Relaxed structures from a DFT study of Cu on Si's site in GeSi (F-43m)

They can include metastable forms and reference structures, such as a clean host or a free molecule. Learned potentials proposed many of the starting structures, and made any amorphous part.

A periodic cell (CuGe27Si26, charge -3), relaxed in HSE06:
54
Lattice="-8.3202 0 8.3202 0 8.3202 8.3202 -8.3202 8.3202 0" pbc="T T T"
Ge -5.544 2.777 2.776
Ge -8.327 5.569 2.784
Ge -11.07 8.305 2.781
Si -6.881 6.974 4.127
Si -4.158 4.196 4.16
Si -9.704 9.755 4.158
Ge -2.768 2.779 5.542
Ge -5.579 5.564 5.535
Ge -8.326 8.305 5.524
Ge -8.31 2.764 5.594
Ge -13.855 8.306 5.572
Si -9.691 6.917 6.945
Si -4.146 6.941 6.912
Si -6.933 9.712 6.914
Si -12.471 9.758 6.929
Si -9.706 12.513 6.931
Si -6.858 4.139 6.959
Ge -11.046 2.763 8.327
Ge -8.309 5.493 8.328
Ge -13.854 5.57 8.31
Ge -11.111 8.305 8.311
Ge -5.543 8.316 8.316
Ge -8.319 11.096 8.317
Ge -11.084 13.885 8.344
Ge -16.541 8.393 8.419
Ge -13.893 11.017 8.358
Si -12.494 12.466 9.639
Si -6.93 6.919 9.708
Si -9.722 9.712 9.705
Si -4.143 9.71 9.71
Cu -15.254 9.777 9.694
Si -6.931 12.506 9.706
Si -9.679 15.287 9.658
Si -9.681 4.14 9.778
Si -12.508 6.973 9.756
Ge -13.971 8.408 10.985
Ge -11.101 5.564 11.061
Ge -8.321 8.316 11.096
Ge -16.596 11.015 11.055
Ge -11.133 11.088 11.092
Ge -13.867 13.817 11.089
Si -12.523 9.642 12.435
Si -9.724 6.941 12.494
Si -6.928 9.709 12.498
Si -15.32 12.464 12.457
Si -9.694 12.452 12.477
Si -12.486 15.239 12.474
Ge -13.867 11.088 13.822
Ge -11.094 8.37 13.864
Ge -11.09 13.84 13.87
Ge -16.612 13.882 13.873
Si -9.662 9.639 15.297
Si -12.484 12.452 15.263
Si -15.302 15.288 15.28

A periodic cell (CuGe27Si26, net moment 1 μB), relaxed in HSE06 with forces of up to 0.11 eV/Å left:
54
Lattice="-8.3202 0 8.3202 0 8.3202 8.3202 -8.3202 8.3202 0" pbc="T T T"
Ge -2.776 5.546 2.775
Ge -8.305 5.577 2.775
Si -6.882 6.947 4.149
Si -9.677 9.657 4.14
Si -4.162 4.15 4.152
Ge -2.771 2.78 5.549
Ge -5.54 5.544 5.543
Ge -0.002 5.547 5.549
Ge -2.774 8.314 5.544
Ge -11.095 5.543 5.551
Ge -8.291 8.301 5.551
Si -6.947 4.156 6.918
Si -9.705 6.933 6.932
Si -4.157 6.927 6.931
Si -6.926 9.712 6.938
Si -9.695 12.47 6.942
Si -12.504 9.657 6.959
Ge -8.325 0.095 8.304
Ge -5.58 2.809 8.324
Ge -8.322 5.543 8.316
Ge -13.863 5.582 8.329
Ge -11.092 8.3 8.344
Ge -5.544 8.312 8.32
Ge -8.309 11.088 8.335
Ge -11.085 13.868 8.315
Si -9.711 4.148 9.691
Si -6.933 6.927 9.706
Cu -15.244 9.649 9.703
Si -9.707 9.709 9.714
Si -4.162 9.713 9.7
Si -12.479 12.46 9.726
Si -6.929 12.504 9.704
Si -9.684 15.271 9.684
Si -12.497 6.955 9.756
Ge -8.304 2.804 11.071
Ge -8.32 8.311 11.094
Ge -2.775 8.309 11.074
Ge -13.879 8.408 11.099
Ge -11.087 11.082 11.115
Ge -5.558 11.09 11.085
Ge -13.863 13.864 11.096
Si -9.708 6.927 12.481
Si -12.465 9.674 12.491
Si -6.94 9.71 12.479
Si -15.232 12.462 12.486
Si -9.7 12.499 12.47
Si -12.475 15.249 12.479
Ge -5.561 8.304 13.86
Ge -13.843 11.078 13.872
Ge -8.338 11.09 13.857
Si -9.726 9.688 15.227
Si -12.491 12.492 15.264
Si -15.28 15.27 15.269
Ge -11.097 11.085 16.622

A periodic cell (CuGe27Si26, charge -1, net moment 2 μB), relaxed in HSE06:
54
Lattice="-8.3202 0 8.3202 0 8.3202 8.3202 -8.3202 8.3202 0" pbc="T T T"
Ge -8.31 5.583 2.778
Ge -8.316 11.064 2.758
Si -6.882 6.968 4.143
Si -4.16 4.174 4.157
Si -9.704 9.69 4.162
Ge -2.77 2.782 5.546
Ge -5.555 5.551 5.543
Ge -8.307 8.301 5.546
Si -6.915 4.145 6.933
Si -9.698 6.924 6.94
Si -4.156 6.933 6.929
Si -12.475 9.691 6.933
Si -6.929 9.712 6.931
Si -9.7 12.491 6.937
Ge -8.308 0.098 8.322
Ge -8.316 5.518 8.32
Ge -13.861 5.582 8.326
Ge -11.092 8.303 8.331
Ge -5.546 8.313 8.322
Ge -13.883 11.064 8.317
Ge -8.311 11.096 8.326
Ge -11.087 13.873 8.328
Si -9.701 4.143 9.719
Si -6.931 6.92 9.706
Cu -15.248 9.694 9.707
Si -9.706 9.712 9.708
Si -4.156 9.712 9.705
Si -12.486 12.455 9.695
Si -6.931 12.51 9.706
Si -9.681 15.288 9.677
Si -12.497 6.97 9.753
Ge -11.095 5.552 11.081
Ge -8.315 8.313 11.091
Ge -13.886 8.413 11.077
Ge -11.096 11.085 11.106
Ge -5.548 11.098 11.087
Ge -13.866 13.838 11.092
Ge -11.092 16.625 11.088
Si -9.708 6.932 12.481
Si -12.473 9.675 12.485
Si -6.931 9.713 12.48
Si -15.263 12.457 12.473
Si -9.693 12.489 12.469
Si -12.483 15.242 12.475
Ge -11.093 8.322 13.864
Ge -13.852 11.085 13.861
Ge -8.327 11.088 13.871
Ge -16.628 13.872 13.869
Ge -11.089 13.857 13.867
Ge -13.87 16.626 13.865
Si -9.719 9.687 15.239
Si -12.489 12.49 15.262
Si -15.281 15.286 15.273
Ge -11.088 11.09 16.63

A periodic cell (CuGe27Si26, charge -1), relaxed in HSE06:
54
Lattice="-8.3202 0 8.3202 0 8.3202 8.3202 -8.3202 8.3202 0" pbc="T T T"
Ge -11.062 8.315 2.746
Ge -2.782 5.542 2.765
Ge -8.317 5.555 2.772
Si -6.883 6.932 4.139
Si -9.626 9.697 4.089
Si -4.158 4.149 4.156
Ge -5.549 5.543 5.535
Ge -8.292 8.309 5.526
Ge -11.094 11.078 5.544
Ge -8.319 13.861 5.553
Si -6.947 4.179 6.923
Si -4.146 6.925 6.917
Si -9.72 6.963 6.92
Si -6.923 9.71 6.925
Si -9.707 12.466 6.932
Si -12.553 9.696 7.006
Ge -13.863 5.556 8.32
Ge -8.333 5.574 8.304
Ge -11.117 8.311 8.345
Ge -5.533 8.313 8.31
Ge -8.316 11.08 8.323
Ge -11.084 13.861 8.321
Ge -5.631 2.867 8.396
Ge -16.577 8.363 8.362
Si -9.702 4.172 9.694
Si -6.93 6.942 9.706
Cu -15.256 9.676 9.702
Si -9.716 9.71 9.714
Si -4.146 9.711 9.698
Si -12.478 12.495 9.725
Si -6.931 12.483 9.705
Si -9.683 15.252 9.657
Si -12.503 6.938 9.756
Ge -8.224 2.867 11.021
Ge -13.928 8.371 11.044
Ge -8.328 8.312 11.102
Ge -11.113 11.075 11.112
Ge -5.548 11.08 11.089
Ge -13.845 13.902 11.113
Si -9.721 6.925 12.491
Si -12.503 9.641 12.459
Si -6.938 9.709 12.488
Si -15.23 12.501 12.492
Si -9.701 12.473 12.477
Si -12.456 15.287 12.496
Ge -11.094 8.345 13.864
Ge -13.844 11.077 13.851
Ge -8.335 11.075 13.886
Ge -11.09 13.858 13.868
Ge -13.889 16.63 13.889
Si -9.68 9.637 15.272
Si -12.476 12.472 15.261
Si -15.299 15.245 15.267
Ge -11.063 11.073 16.624

A periodic cell (CuGe27Si26, charge +1), relaxed in DD-RSH-CAM:
54
Lattice="-8.3202 0 8.3202 0 8.3202 8.3202 -8.3202 8.3202 0" pbc="T T T"
Ge -5.55 2.785 2.769
Ge -0.055 2.799 2.837
Ge -8.284 5.61 2.776
Ge -2.774 5.555 2.784
Si -4.158 4.16 4.161
Si -6.878 6.983 4.16
Si -9.706 9.624 4.186
Ge -2.763 2.8 5.556
Ge -11.084 5.558 5.556
Ge -5.535 5.551 5.552
Ge -8.286 8.301 5.586
Ge -2.77 8.294 5.55
Ge -5.513 11.095 5.59
Ge -8.32 13.874 5.559
Si -6.948 4.139 6.925
Si -4.157 6.927 6.946
Si -12.456 9.625 6.93
Si -9.687 6.918 6.956
Si -6.918 9.718 6.957
Si -9.687 12.476 6.954
Ge -5.492 2.798 8.257
Ge -8.304 5.525 8.335
Ge -5.542 8.31 8.334
Ge -8.295 11.102 8.345
Ge -2.803 11.103 8.309
Ge -11.076 13.877 8.321
Ge -13.869 5.61 8.351
Ge -11.058 8.305 8.355
Si -9.708 4.135 9.69
Si -6.925 6.92 9.715
Cu -15.252 9.63 9.709
Si -9.683 9.719 9.722
Si -4.167 9.718 9.71
Si -12.468 12.444 9.744
Si -6.924 12.521 9.716
Si -9.675 15.304 9.701
Si -12.49 6.988 9.754
Ge -8.307 8.31 11.097
Ge -2.792 8.309 11.085
Ge -11.051 11.095 11.126
Ge -13.866 13.844 11.095
Ge -13.812 8.45 11.163
Si -9.694 6.927 12.481
Si -12.425 9.725 12.534
Si -6.93 9.718 12.471
Si -15.219 12.448 12.499
Si -9.681 12.536 12.468
Si -12.483 15.236 12.475
Ge -5.555 8.307 13.844
Ge -8.331 11.102 13.836
Si -9.763 9.745 15.197
Si -12.491 12.536 15.279
Si -15.265 15.299 15.276
Ge -8.39 8.445 16.555

A periodic cell (CuGe27Si26, charge -2, net moment 1 μB), relaxed in DD-RSH-CAM:
54
Lattice="-8.3202 0 8.3202 0 8.3202 8.3202 -8.3202 8.3202 0" pbc="T T T"
Ge -8.323 5.565 2.779
Ge -11.066 8.305 2.764
Si -6.881 6.953 4.134
Si -9.671 9.724 4.128
Si -4.157 4.174 4.159
Ge -5.561 5.555 5.537
Ge -8.309 8.304 5.525
Ge -11.092 11.085 5.544
Ge -8.325 2.756 5.583
Ge -13.873 8.304 5.569
Si -6.904 4.163 6.937
Si -9.706 6.939 6.932
Si -4.145 6.938 6.914
Si -6.929 9.712 6.918
Si -9.706 12.49 6.931
Si -12.51 9.724 6.964
Ge -11.053 2.756 8.312
Ge -8.321 5.534 8.316
Ge -13.858 5.564 8.315
Ge -11.113 8.305 8.329
Ge -5.538 8.317 8.313
Ge -8.316 11.089 8.32
Ge -11.087 13.872 8.33
Ge -5.595 2.788 8.373
Ge -16.561 8.369 8.389
Si -9.696 4.161 9.733
Si -6.93 6.934 9.707
Cu -15.259 9.733 9.697
Si -9.718 9.712 9.709
Si -4.142 9.711 9.704
Si -12.482 12.485 9.687
Si -6.932 12.498 9.707
Si -9.684 15.266 9.655
Si -12.505 6.954 9.757
Ge -8.258 2.788 11.045
Ge -13.949 8.384 11.014
Ge -11.1 5.555 11.075
Ge -8.323 8.316 11.1
Ge -11.123 11.079 11.105
Ge -5.545 11.089 11.091
Ge -13.857 13.861 11.102
Si -12.514 9.636 12.444
Si -9.723 6.937 12.493
Si -6.932 9.711 12.494
Si -15.271 12.486 12.478
Si -9.694 12.461 12.476
Si -12.47 15.261 12.486
Ge -13.852 11.079 13.835
Ge -11.094 8.361 13.863
Ge -11.088 13.845 13.869
Ge -16.627 13.872 13.87
Si -9.67 9.632 15.286
Si -12.481 12.461 15.263
Si -15.301 15.264 15.272

A periodic cell (CuGe27Si26, charge -3), relaxed in DD-RSH-CAM:
54
Lattice="-8.3202 0 8.3202 0 8.3202 8.3202 -8.3202 8.3202 0" pbc="T T T"
Ge -8.283 11.016 2.742
Ge -5.544 2.777 2.776
Ge -8.328 5.569 2.786
Ge -11.071 8.303 2.782
Si -6.881 6.976 4.126
Si -4.159 4.198 4.159
Si -9.707 9.752 4.162
Ge -2.768 2.781 5.541
Ge -5.581 5.566 5.534
Ge -8.326 8.303 5.525
Ge -8.31 2.762 5.597
Ge -13.855 8.304 5.571
Si -9.69 6.915 6.946
Si -4.146 6.942 6.911
Si -6.933 9.712 6.913
Si -12.467 9.754 6.925
Si -9.705 12.514 6.932
Si -6.856 4.14 6.958
Ge -11.044 2.762 8.326
Ge -8.308 5.49 8.329
Ge -13.853 5.571 8.309
Ge -11.111 8.303 8.312
Ge -5.543 8.316 8.316
Ge -13.883 11.02 8.35
Ge -8.319 11.096 8.318
Ge -11.083 13.887 8.345
Ge -16.541 8.391 8.42
Si -12.492 12.468 9.639
Si -6.93 6.921 9.708
Si -9.723 9.712 9.705
Si -4.142 9.71 9.71
Cu -15.254 9.786 9.692
Si -6.931 12.508 9.706
Si -9.679 15.288 9.659
Si -9.682 4.141 9.78
Si -12.51 6.975 9.756
Ge -13.973 8.408 10.983
Ge -11.103 5.566 11.059
Ge -8.321 8.316 11.097
Ge -11.135 11.087 11.093
Ge -13.869 13.815 11.088
Si -12.525 9.638 12.433
Si -9.724 6.942 12.495
Si -6.928 9.709 12.499
Si -15.321 12.466 12.459
Si -9.693 12.45 12.477
Si -12.487 15.237 12.473
Ge -13.867 11.087 13.82
Ge -11.095 8.372 13.863
Ge -11.089 13.838 13.87
Ge -16.611 13.884 13.874
Si -9.661 9.635 15.298
Si -12.484 12.45 15.264
Si -15.302 15.289 15.281

A periodic cell (CuGe27Si26, net moment 1 μB), relaxed in DD-RSH-CAM:
54
Lattice="-8.3202 0 8.3202 0 8.3202 8.3202 -8.3202 8.3202 0" pbc="T T T"
Ge -2.784 5.546 2.77
Ge -8.305 5.576 2.777
Si -6.881 6.954 4.146
Si -9.674 9.653 4.138
Si -4.161 4.149 4.157
Ge -5.545 5.546 5.537
Ge -2.774 8.316 5.543
Ge -11.09 11.092 5.546
Ge -8.294 8.296 5.553
Ge -5.524 11.077 5.555
Ge -8.319 13.865 5.557
Si -6.951 4.161 6.915
Si -9.711 6.936 6.935
Si -4.154 6.922 6.929
Si -6.925 9.707 6.937
Si -9.701 12.467 6.94
Si -12.503 9.656 6.96
Ge -8.325 0.071 8.299
Ge -5.552 2.835 8.299
Ge -8.323 5.547 8.314
Ge -13.868 5.571 8.334
Ge -11.091 8.305 8.35
Ge -5.542 8.305 8.318
Ge -8.307 11.087 8.328
Ge -11.08 13.869 8.32
Si -9.714 4.157 9.686
Si -6.933 6.927 9.707
Cu -15.253 9.678 9.699
Si -9.7 9.712 9.713
Si -4.161 9.708 9.7
Si -12.475 12.465 9.729
Si -6.934 12.496 9.711
Si -9.683 15.275 9.685
Si -12.5 6.956 9.752
Ge -8.329 2.835 11.098
Ge -8.322 8.306 11.096
Ge -2.776 8.306 11.077
Ge -13.883 8.398 11.089
Ge -11.09 11.073 11.114
Ge -5.55 11.088 11.085
Ge -13.86 13.868 11.098
Si -9.71 6.919 12.483
Si -12.476 9.669 12.487
Si -6.938 9.711 12.473
Si -15.228 12.47 12.491
Si -9.696 12.491 12.467
Si -12.477 15.254 12.484
Ge -5.565 8.308 13.86
Ge -8.335 11.081 13.86
Ge -11.088 13.86 13.865
Si -9.723 9.684 15.236
Si -12.486 12.497 15.262
Si -15.276 15.267 15.269
Ge -11.098 11.083 16.624

A periodic cell (CuGe27Si26, charge -1, net moment 2 μB), relaxed in DD-RSH-CAM:
54
Lattice="-8.3202 0 8.3202 0 8.3202 8.3202 -8.3202 8.3202 0" pbc="T T T"
Ge -8.309 5.584 2.779
Ge -8.324 11.069 2.768
Si -6.879 6.969 4.142
Si -4.161 4.174 4.156
Si -9.707 9.687 4.166
Ge -2.77 2.784 5.546
Ge -5.556 5.552 5.542
Ge -8.306 8.299 5.546
Si -6.914 4.145 6.932
Si -9.697 6.923 6.94
Si -4.157 6.932 6.929
Si -12.471 9.688 6.929
Si -6.929 9.712 6.93
Si -9.699 12.492 6.938
Ge -8.307 0.093 8.323
Ge -8.315 5.516 8.321
Ge -13.86 5.583 8.326
Ge -11.092 8.3 8.332
Ge -5.546 8.313 8.322
Ge -13.872 11.069 8.309
Ge -8.31 11.096 8.327
Ge -11.087 13.874 8.328
Si -9.702 4.144 9.72
Si -6.931 6.92 9.706
Cu -15.251 9.709 9.704
Si -9.706 9.713 9.708
Si -4.155 9.713 9.704
Si -12.484 12.456 9.695
Si -6.931 12.512 9.707
Si -9.681 15.288 9.677
Si -12.498 6.971 9.756
Ge -11.096 5.553 11.081
Ge -8.315 8.313 11.091
Ge -13.89 8.414 11.073
Ge -11.097 11.083 11.107
Ge -5.549 11.098 11.086
Ge -13.866 13.837 11.091
Ge -11.093 16.624 11.087
Si -9.707 6.932 12.481
Si -12.475 9.672 12.483
Si -6.932 9.714 12.481
Si -15.263 12.457 12.475
Si -9.693 12.488 12.469
Si -12.484 15.241 12.475
Ge -11.093 8.321 13.864
Ge -13.851 11.083 13.86
Ge -8.327 11.088 13.873
Ge -16.628 13.872 13.87
Ge -11.089 13.855 13.867
Ge -13.87 16.624 13.865
Si -9.717 9.684 15.241
Si -12.489 12.489 15.263
Si -15.282 15.286 15.273
Ge -11.086 11.089 16.629

A periodic cell (CuGe27Si26, charge -1), relaxed in DD-RSH-CAM with forces of up to 0.15 eV/Å left:
54
Lattice="-8.3202 0 8.3202 0 8.3202 8.3202 -8.3202 8.3202 0" pbc="T T T"
Ge -2.789 5.545 2.767
Ge -8.326 5.559 2.78
Si -6.875 6.932 4.134
Si -9.626 9.686 4.088
Si -4.161 4.142 4.155
Ge -5.546 5.547 5.529
Ge -8.284 8.303 5.524
Ge -11.094 11.07 5.543
Ge -8.326 13.866 5.56
Si -6.943 4.182 6.918
Si -4.15 6.928 6.919
Si -9.722 6.965 6.918
Si -6.923 9.707 6.926
Si -9.705 12.454 6.935
Si -12.552 9.685 7.007
Ge -13.857 5.558 8.313
Ge -8.338 5.569 8.299
Ge -5.541 8.309 8.318
Ge -8.307 11.081 8.33
Ge -11.077 13.867 8.316
Ge -5.605 2.888 8.374
Ge -11.117 8.307 8.354
Ge -16.562 8.371 8.377
Si -9.68 15.251 9.646
Si -9.708 4.176 9.697
Si -6.931 6.923 9.707
Cu -15.255 9.716 9.702
Si -9.712 9.709 9.715
Si -4.15 9.709 9.698
Si -12.468 12.5 9.719
Si -6.932 12.498 9.706
Si -12.508 6.937 9.763
Ge -8.245 2.888 11.046
Ge -13.941 8.38 11.03
Ge -8.32 8.309 11.096
Ge -11.116 11.07 11.11
Ge -5.553 11.084 11.081
Ge -13.84 13.894 11.117
Ge -11.062 16.63 11.059
Si -9.72 6.927 12.485
Si -12.507 9.631 12.454
Si -6.937 9.71 12.484
Si -15.237 12.508 12.5
Si -9.704 12.462 12.481
Si -12.456 15.288 12.499
Ge -13.846 11.072 13.846
Ge -11.092 8.348 13.865
Ge -8.332 11.069 13.89
Ge -11.088 13.857 13.867
Ge -13.898 16.627 13.891
Si -9.675 9.628 15.28
Si -12.472 12.463 15.255
Si -15.309 15.243 15.271
Ge -11.062 11.069 16.626
